Computed values

## MgCu2HfTe4 (I-42m), -3% equibiaxial strain in (001), other strain components zero
LC-ωPBE results
calculated VBM–CBM gap: 6.2 eV

## MgZn2Sb2 (P-3m1)
HLE17 results
electronic DOS in a window of about ±0.2 eV centered on the Fermi energy: 0.114 states/eV per atom

## Nb4Ir (I4/m)
HSE06 results
enthalpy of formation: -0.4 eV per atom

## Ge3Si (R3m)
LDA results
volume per atom: 21 Å³/atom

## MgBeGe2P4 (I-4), (001) biaxial strain, ε = -3.6%
r²SCAN results
volume per atom: 19 Å³/atom

## fct FePt, P = 3 GPa
HSE06 results
remark: without LO-TO splitting
highest Γ-point phonon frequency: 248 cm⁻¹

## In3Al2P4Sb (R3m), +4.5% biaxial strain in the (0001) plane
PBEsol results
lowest zone-center optical phonon frequency (negative if imaginary): 31.42 cm⁻¹

## Y3Fe2Zn (P4/mmm)
r²SCAN results
lowest zone-center optical phonon frequency (negative if imaginary): 56.29 cm⁻¹

## vacancy-ordered double perovskite Rb2SnCl6 (Fm-3m), +1% uniaxial strain along [001]
evGW0@r2SCAN results
calculated VBM–CBM gap: 5.8 eV
experiment: unstrained Rb2SnCl6 (Fm-3m): optical gap 4.42 eV (powder, diffuse reflectance)

## CdPt5P (P4/mmm), in the unit cell of MgPt5P
r²SCAN results
average nearest-neighbor distance: 2.510 angstrom
average distance from the Cd site to its 12 nearest neighbors: 2.821 angstrom

## LaSc2Ga3 (P4/mmm), +0.8% biaxial strain in the (001) plane
PET-OMAD-S (machine-learned potential) results
strain-induced change in total energy: 0.448 meV/atom
average of the two in-plane principal stresses (tension taken as positive): 0.451 GPa

## SrCaCu2Si2 (P4mm), on the lattice of SrCaIr2Si2
r²SCAN results
ρ0 × λ (∥ c): 33.71 10⁻¹⁶ Ω m²

## Ta3GeC (Cmcm)
vdW-DF results
remark: doubtful: it includes the strain energy of another functional's geometry
enthalpy of formation: -0.4 eV per atom

## Be2Zn3S4Se (I-4m2), +3.6% [100]/[001] shear strain
r²SCAN results
lowest zone-center optical phonon frequency (negative if imaginary): 73.87 cm⁻¹
⟨ε∞⟩: 5.380
mean long-wavelength refractive index: 2.319

## WC-type HfS
HSE06 results
calculated VBM–CBM gap: 0.0 eV

## Mg2CuIn (Cmmm)
PBEsol results
lowest zone-center optical phonon frequency (negative if imaginary): -54.77 cm⁻¹

## Cs3KPb4O6 (R3)
r2SCAN+rVV10 results
enthalpy of formation: -1.4 eV per atom

## KNaSbH (P3m1)
vdW-DF2 results
remark: without LO-TO splitting
highest Γ-point phonon frequency: 1554 cm⁻¹

## Al2BiSbO8 (Cmmm)
MN12-SX results
calculated Eg^dir: 2.767 eV

## InAl2P2N (Imm2)
PBEsol results
GH: 48.97 GPa
Hill Young's modulus EH: 126.3 GPa
VRH Poisson's ratio: 0.289
estimated Vickers hardness (empirical correlation): 7.395 GPa
polycrystalline longitudinal elastic wave velocity vl: 6.659 km s⁻¹

## TaGe2 (Fddd)
r²SCAN results
volume per atom: 16 Å³/atom
experiment: TaGe2 (P6222): volume 15.79 Å³/atom (diffraction)

## Zr2HfIn3 (P4/mmm)
HSE06 results
calculated VBM–CBM gap: 0.0 eV

## ZrCu2Ga (Fm-3m)
r2SCAN+rVV10+SOC results
enthalpy of formation: -0.3 eV per atom

## NaCl-type CdS, (110) biaxial strain, ε = -0.5%
PBEsol results
remark: without LO-TO splitting
highest Γ-point phonon frequency: 154 cm⁻¹
experiment: CdS (F-43m): highest zone-centre phonon 246 cm⁻¹ (film, 4.1 nm, 100 K, in situ resonant Raman)